PBEsol gives Ti12In2TlSn [P-6m2] (+2.25% uniaxial strain along [0001]) a density of states within about 0.4 eV of the Fermi level of 1.225 states/eV per atom, an energy relative to the unstrained cell of 5.276 meV/atom and a uniaxial stress, positive in tension of 4.205 GPa.
PBE predicts that AuMnSb [I-4m2] has a density of states within about 0.4 eV of the Fermi level of 0.286 states/eV per atom and a largest spin moment on one atom of 4.110 μB. In the lab, AuMnSb (F-43m) shows an ordered moment of 4.2 μB (for Mn).
PBEsol predicts that CuGaSTe [Amm2] has a density of states within about 0.4 eV of the Fermi level of 0.216 states/eV per atom and an energy relative to the I212121 order of 57.18 meV/atom.
PW91 predicts that orthorhombic Nb2CN [No. 65] (+2.25% shear strain between [010] and [001]) has a density of states within about 0.4 eV of the Fermi level of 0.401 states/eV per atom.
PBE gives Nb4AlC3 MAX phase (+1.5% uniaxial strain along [1-100]) a density of states within about 0.4 eV of the Fermi level of 0.287 states/eV per atom.
LDA predicts that hexagonal iron selenide (FeSe) [No. 194] (spins ferromagnetic) has a density of states within about 0.4 eV of the Fermi level of 1.121 states/eV per atom, a spin polarisation near the Fermi level of -26.57 % and a largest spin moment on one atom of 1.485 μB.
r²SCAN+D3(BJ)-ATM predicts that hexagonal molybdenum rhenium sulfide (Mo3ReS8) [No. 187] (at 3 GPa) has a density of states within about 0.4 eV of the Fermi level of 0.247 states/eV per atom.
PBE gives tetragonal Ta2NbWCo12 intermetallic [No. 139] a density of states within about 0.4 eV of the Fermi level of 0.950 states/eV per atom.
PBE+D3(BJ) predicts that W3SnS6Se2 [Pm] has a density of states within about 0.4 eV of the Fermi level of 0.190 states/eV per atom.
PBEsol predicts that monoclinic Te [No. 12] has a density of states within about 0.4 eV of the Fermi level of 0.536 states/eV per atom.
PBE predicts that hexagonal vanadium tantalum carbide (VTaC2) [No. 174] (-2.4% biaxial strain in the (11-20) plane) (remark: doubtful: the average over energy may be far from the value at the Fermi level itself, and can even change the other way) has a density of states within about 0.4 eV of the Fermi level of 0.566 states/eV per atom.
AM05 predicts that cubic WAl12 intermetallic [No. 204] has a density of states within about 0.4 eV of the Fermi level of 0.315 states/eV per atom.
PBE predicts that TiAl [Pmm2] has a density of states within about 0.4 eV of the Fermi level of 1.081 states/eV per atom and an energy relative to the Pmmm order of -32.47 meV/atom.
LDA predicts that trigonal iron cobalt nickel silicide (Fe3Co4Ni2Si3) [No. 164] has a density of states within about 0.4 eV of the Fermi level of 1.069 states/eV per atom, a spin polarisation near the Fermi level of -53.89 % and a largest spin moment on one atom of 2.630 μB.
PBE predicts that hexagonal Hf3Nb2Al3 intermetallic [No. 193] has a density of states within about 0.4 eV of the Fermi level of 0.714 states/eV per atom.
PBE predicts that hexagonal hafnium manganese oxide (HfMn5O6) [No. 174] (remark: not the ground state) has a density of states within about 0.4 eV of the Fermi level of 0.610 states/eV per atom, a spin polarisation near the Fermi level of 14.70 % and a largest spin moment on one atom of 4.319 μB.